Computed values

With LDA, we obtain for wurtzite AlN co-doped with Li (12.5% of cation sites) and Hf (25% of cation sites) (zero stress, one Al30Hf12Li6N48 special quasirandom structure (SQS)) (remark: not checked against measurements) an a lattice parameter of 3.282 Å and a lattice parameter c of 4.782 Å. With r²SCAN, we obtain for Na2Tl [C2221, no. 20] (a < c < b) a unit-cell parameter a of 8.842 Å, a b lattice parameter of 13.886 Å and a c of 11.604 Å. Measurements on it find a = 8.88, b = 13.935, c = 11.693 Å (diffraction, on the paper's own axes). With r²SCAN, we obtain for HfB2 [P6/mmm, no. 191] a unit-cell parameter a of 3.137 Å and a c of 3.479 Å. Experiment gives it a = 3.141, c = 3.47 Å (ZrB2 type, hexagonal, X-ray diffraction). Calculations on zinc blende AlN with Zn on 12.5% of the cation sites and Hf on 12.5% of the cation sites (stress-free, one quasi-random Al36Zn6Hf6N48 cell) with LDA (remark: not checked against measurements) yield an a lattice parameter of 4.431 Å. With GGA-PBEsol, we obtain for layered hexagonal (held flat) AlN with Mg on 16.7% of the cation sites and Ta on 8.33% of the cation sites (clamped to the wurtzite phase's (0001) plane at +2% biaxial strain, one quasi-random Al36Mg8Ta4N48 cell) (remark: not checked against measurements) an a lattice parameter of 3.252 Å and a lattice parameter c of 4.337 Å. With r²SCAN, we obtain for zinc blende Al0.75Sc0.25N with Ga on 16.7% of the cation sites (stress-free, one quasi-random Al28Sc12Ga8N48 cell) an a lattice parameter of 4.517 Å. With GGA-PBEsol, we obtain for perovskite SrTiO3 with 4 Ba for Sr in 8 formula units (one quasi-random cell, (001) film clamped to the lattice of SrRuO3, space group P42mc, pseudocubic axes a ≤ b) (remark: not checked against measurements; for one orientation of the dopants) a unit cell parameter a of 3.900 Å, a b-axis lattice constant of 3.900 Å, a c of 4.003 Å, a cell volume per formula unit of 60.88 Å³ and an average bond angle at anions shared by neighboring octahedra of 173.7 °. Calculations on layered hexagonal (held flat) AlN with Sc on 33.3% of the cation sites, with the dopants filling whole columns along c (stress-free, Al32Sc16N48 cell) with r2SCAN+rVV10 yield an a lattice parameter of 3.419 Å and a lattice parameter c of 4.318 Å.